DFT results

crystal  symmetry  system  lab value  method  remark  result
CeAsO4  I41/a  -  -  MACE-MPA-0 (machine-learned potential)  -  G_Hill 43.63 GPa; Young's modulus (Voigt–Reuss–Hill average) 116.6 GPa; single-crystal elastic constant C11 191.4 GPa; single-crystal elastic constant C12 102.7 GPa; single-crystal elastic constant C13 85.45 GPa; single-crystal elastic constant C33 151.1 GPa
ordered InP₀.₈Sb₀.₂  No. 160  -1% equibiaxial strain in (0001)  -  DFT-PBEsol  -  length of lattice vector a 4.199 Å; lattice parameter c 52.54 Å; theoretical density 5.090 g/cc; average nearest-neighbor distance 2.563 Å; shortest P nearest-neighbour distance 2.526 Å; maximum first-shell P–neighbour separation r_max 2.562 Å
Br₅ClCs₂PbSn  No. 38  -  -  PBE+D3  -  formation energy per atom -1.78 eV per atom
Li2BiVO6  R3  -  -  PET-MAD-S 1.6+D3(BJ) (machine-learned potential)  without LO-TO splitting  highest-frequency Γ mode without LO–TO splitting 780 cm^-1
rock-salt NbC  Fm-3m  -  -  DFT-r2SCAN  -  density of states N(E) averaged over approximately EF ± 0.2 eV 0.353 states/eV per atom; Fermi velocity averaged over the Fermi surface 8.448 10⁵ m/s
C₆HfSi₅  No. 156  -  -  SCAN  doubtful  reciprocal of the direction-averaged inverse hole effective mass 0.512 mₑ
ZrTiO4  Cm  +2% biaxial strain in the (001) plane  unstrained ZrTiO4 (alloy, Pbcn): band gap 3.65 eV (diffuse reflectance at room temperature)  DFT-PBEsol  -  theoretical direct gap Eg,dir 2.786 eV
TiSiO4  P2  -  -  DFT-PBE  doubtful  reciprocal of the direction-averaged inverse hole effective mass 2.215 mₑ
SbP  -  sheet  -  DFT-PBEsol  -  electron affinity χ 3.76 eV
Al₂As₂InSb  No. 44  -3% strain along [001], no Poisson relaxation  -  DFT-PBEsol  -  CBM effective mass 0.07 mₑ
LiCu2P2  I4/mmm  -  -  DFT-PBEsol  -  density of states N(E) averaged over approximately EF ± 0.2 eV 0.189 states/eV per atom; ħω_p (directional average) 4.869 eV; intraband plasma frequency ωp (E ∥ ab) 4.807 eV; c-axis Drude plasma frequency 4.992 eV; bulk resistivity × MFP, directional mean 17.10 10⁻¹⁶ Ω m²; product of resistivity and electron mean free path in the ab plane 17.47 10⁻¹⁶ Ω m²
IMgPZn  No. 156  -  -  PBE+D3  -  formation energy per atom -0.51 eV per atom
TaNb2CN2  Immm  +1.5% uniaxial strain along [010]  -  DFT-PBEsol  -  maximum first-shell C–neighbour separation r_max 2.232 Å; average transverse strain -0.225 %
Cu₇InO₄  No. 12  -  -  DFT (LDA)  doubtful: it includes the strain energy of another functional's geometry  formation energy per atom -0.54 eV per atom
BaCaIN  No. 25  pressurized to 1 GPa  -  DFT-PBEsol  -  length of lattice vector a 3.909 Å; b-axis length 4.140 Å; lattice parameter c 7.778 Å; theoretical density 4.200 g/cc; average nearest-neighbor distance 2.553 Å; shortest N nearest-neighbour distance 2.291 Å
Cl₃Ge₂Mg₂N₃  No. 146  -  -  DFT-PBEsol  -  formation energy per atom -0.73 eV per atom
AlO₄Ta  No. 2  P-1 configuration, 71% heteroatomic pairs  -  PBE0@PBE  -  theoretical band gap 6.75 eV
Mg  No. 225  -  Mg (hexagonal, P63/mmc): bulk modulus 36.9 GPa (single crystal, 0 K, Reuss value from single-crystal elastic constants)  DFT-PBEsol  -  bulk modulus B0 37 GPa
Co₂NiSi₆  No. 164  -3.6% equibiaxial strain in (0001)  -  GFN1-xTB (tight binding)  -  lowest zone-center optical phonon frequency (negative if imaginary) 72.32 cm^-1
Cd₃O₈Sc₂Sn  No. 8  +3% strain along [001], no Poisson relaxation  -  SevenNet-0+D3(BJ) (machine-learned potential)  -  E(ε) − E(0) 6.733 meV atom⁻¹; applied uniaxial stress (σ > 0 for tension) 5.032 GPa
FeMnO₆SbSr  No. 146  -  -  PBE+U  -  highest spin moment of any atom 4.282 Bohr magnetons
ordered In₀.₅Ga₀.₅P  No. 8  pressurized to 2 GPa  -  PBE+D3  -  reciprocal of the direction-averaged inverse hole effective mass 0.180 mₑ
Al₂S₃  No. 9  -3% equibiaxial strain in (001)  -  MACE-MPA-0+D3(BJ) (machine-learned potential)  -  E(ε) − E(0) 13.79 meV atom⁻¹; average in-plane normal stress (+ tensile, − compressive) -3.687 GPa
MoSTe  No. 186  -  -  r²SCAN+D3(BJ)-ATM+SOC  -  volume per atom 21.4 Å3/atom